HfS [#109] was studied in hybrid DFT (HSE06) (remark: doubtful), where its calculated Eg^dir equals 0.465 eV.
La4S3SeTe3 [#5] was studied in DFT-PBEsol (remark: without LO-TO splitting), where its highest phonon wavenumber at q = 0 (without LO–TO splitting) equals 286 cm^-1.
Within hybrid DFT (HSE06), ordered YCl1.5I1.5 [#174] is found to have a calculated Eg^dir of 3.322 eV and an orientationally averaged effective hole mass (harmonic average) of 0.583 m_0.
Within BLYP, Ag2F8LaSc [#139] (remark: doubtful: the cell and its end members may not have kept one structure) is found to have a mixing energy relative to LaAgF4 and ScAgF4 in the P4/mmm structure of 12.49 meV/atom.
Within r2SCAN+D3(BJ), NbMoSe3Te [P3m1] (-3% biaxial strain in the (0001) plane) is found to have a volume of 21.4 A^3/atom.
Ba2Lu2O5 [#123] (at 4 gigapascals) was studied in DFT-PBEsol, where its minimum optical phonon frequency ω_min at the Γ point (imaginary modes negative) equals 24.93 cm^-1, its average ε∞ equals 4.518, its static refractive index n(0) averaged over directions equals 2.126 and its optical anisotropy Δn (ne − no) equals 0.039.
MgMo2O4 [#227] (at 3 gigapascals) was studied in DFT (r2SCAN), where its cell parameter a equals 8.484 Å, its volumetric mass density equals 6.095 g/cc, its average nearest-neighbor distance ⟨dNN⟩ equals 1.931 Å, its shortest Mo–neighbor distance in the first coordination shell equals 2.108 Å, its maximum first-shell Mo–neighbour separation r_max equals 2.108 Å and its ΔV/V0 equals -1.347 %.
Within DFT-PBEsol, NaSbZn [#216] is found to have a volume of 24.4 A^3/atom. In the lab, NaSbZn (P4/nmm) shows a volume of 24.61 Å³/atom (diffraction).
Within B3PW91, MgN2Ti [#166] is found to have a calculated Eg^dir of 2.908 eV.
CuIn4Ni [#123] was studied in rMS-RPBEl, where its volume equals 20.2 A^3/atom.
Within DFT (LDA), IrNaTe2 [#160] is found to have a volume of 24.9 A^3/atom.
Within DFT (r2SCAN), LiPtSiY [#216] is found to have an orientationally averaged effective hole mass (harmonic average) of 0.255 m_0.
CsK2AsO4 [I-42m] (at 2.5 GPa) was studied in HSE06+BSE, where its ground-state direct-exciton binding energy equals 1.152 eV and its refractive index at 589 nm including excitonic effects equals 1.746.
InSSb3Se2Te3 [#8] was studied in PET-OMAD-S+D3(BJ) (machine-learned potential), where its volume equals 26.4 A^3/atom.
Within PET-OMat-S+D3(BJ) (machine-learned potential), BiNbRu [#216] (remark: without LO-TO splitting) is found to have a highest phonon wavenumber at q = 0 (without LO–TO splitting) of 214 cm^-1.
Within DFT-PBEsol, Co4HfSi4Ta [#65] is found to have an electron-phonon resistivity at 300 K of 13.7 μΩ·cm.